DFT results

At the r2SCAN+SOC level, Sc$_2$AgGa [No. 123] shows a theoretical band gap E$_g$ of 0.00 eV.
According to HSEsol, LiNbO3-type magnesium metastannate (11$\bar{2}$0) (7.9 Å thick film) has a theoretical band gap E$_g$ of 2.71 eV. When MgSnO3 (phase not stated) is measured, the optical gap is 3.38 eV (film, direct allowed, spray-deposited from 1:1 Mg:Sn solution, annealed at 500 C, Tauc plot).
At the LDA level, Pb$_2$Sn$_2$S$_3$Te (100) [No. 2] (20.7 Å thick film) (remark: doubtful: the gap is so narrow that the bands may be crossed or inverted) shows a theoretical band gap E$_g$ of 0.06 eV.
At the r2SCAN+D3(BJ)-ATM+SOC level, SrPdP (11$\bar{2}$0) [No. 187] (6.1 Å thick film) shows a theoretical band gap E$_g$ of 0.00 eV.
According to evGW0@r2SCAN, In$_3$P$_2$As [No. 119] has a theoretical band gap E$_g$ of 0.91 eV.
At the r2SCAN level, TiIr$_5$ (010) [No. 65] (11.6 Å thick film) shows a theoretical band gap E$_g$ of 0.00 eV.
According to LDA, Sr3Zn6Ga3Pb2Ge [Fmm2] has a theoretical band gap E$_g$ of 0.00 eV.
According to r2SCAN, W$_4$Ru$_3$Co [No. 69] has a theoretical band gap E$_g$ of 0.00 eV.
According to HSE06, silver sulfide (001) [No. 19] (7.1 Å thick film) has a theoretical band gap E$_g$ of 1.33 eV. Experiment gives bulk Ag2S (monoclinic phase I (distorted anti-PbCl2 type), P21/c) a band gap of 0.9 eV (synchrotron IR transmission).
According to HSE06, Li$_2$TaO$_3$ [No. 12] has a theoretical band gap E$_g$ of 1.50 eV.
According to HISS, Ba$_2$La$_4$As$_3$N$_2$ (101) [No. 139] (14.3 Å thick film) has a theoretical band gap E$_g$ of 0.00 eV.
According to sX-LDA, CdPbHg$_6$Se$_8$ [No. 6] has a theoretical band gap E$_g$ of 0.36 eV.
At the PBEsol level, CsKSc$_2$Te$_4$ [No. 12] shows a theoretical band gap E$_g$ of 0.70 eV.
At the LDA level, HfZrTi$_2$S$_8$ [No. 2] shows a theoretical band gap E$_g$ of 0.21 eV.
At the GAM level, MnCo$_5$Ga$_2$ [No. 139] shows a theoretical band gap E$_g$ of 0.00 eV.
At the r2SCAN+D3(BJ)-ATM+SOC level, CsLiTeCl$_6$ [No. 149] shows a theoretical band gap E$_g$ of 3.01 eV.
At the r2SCAN level, KLaHf$_2$O$_6$ [No. 12] shows a theoretical band gap E$_g$ of 4.23 eV.
According to HISS, the (110) surface of RhCo4Ga5 [P4/mmm] (6.1 Å film) has a theoretical band gap E$_g$ of 0.00 eV.
According to HSE12s, a (110) film of Fe2CuAl3 (about 8 Å thick, with Ag for the outermost Cu) has a theoretical band gap E$_g$ of 0.00 eV.
According to LDA, diniobium carbide (10$\bar{1}$0) [No. 164] (10.8 Å thick film) has a theoretical band gap E$_g$ of 0.00 eV. As measured, bulk NbC0.5 (alloy, orthorhombic) has a band gap of 0 eV (a metal, no gap).
According to TM, Sn$_3$TeSe$_8$ [No. 166] has a theoretical band gap E$_g$ of 0.00 eV.
At the HSE06 level, CoAuIn$_3$ [No. 156] shows a theoretical band gap E$_g$ of 0.00 eV.
According to r2SCAN, the (110) surface of Cs2NbBr2I4 [C2/m] (6.8 Å film) has a theoretical band gap E$_g$ of 0.00 eV.
At the WC level, rock-salt lead polonide (001) (9.9 Å thick film) shows a theoretical band gap E$_g$ of 0.50 eV.
According to vdW-DF3-opt2, Mg$_3$S$_2$Se [No. 8] has a theoretical band gap E$_g$ of 2.88 eV.
At the HSE06 level, TaPt$_2$ [No. 71] shows a theoretical band gap E$_g$ of 0.00 eV.
According to HSE06, a (110) slab of ZrAg$_4$ (t$_{film}$ ≈ 14 Å, surface ∥ parent {210}_cubic) has a theoretical band gap E$_g$ of 0.00 eV.
According to LDA, GaIn$_3$N$_3$As [No. 6] has a theoretical band gap E$_g$ of 0.00 eV.
At the r2SCAN+rVV10 level, Hf$_2$Ni$_3$Cu$_4$ (001) [No. 12] (12.0 Å thick film) shows a theoretical band gap E$_g$ of 0.00 eV.
According to HSE06, Ir$_4$RhCu$_2$ [No. 71] has a theoretical band gap E$_g$ of 0.00 eV.
According to HSE06, K$_2$AgVS$_4$ (010) [No. 70] (6.4 Å thick film) has a theoretical band gap E$_g$ of 2.31 eV.
At the HSE12 level, MgPt$_5$Pd$_2$ (100) [No. 139] (7.8 Å thick film) shows a theoretical band gap E$_g$ of 0.00 eV.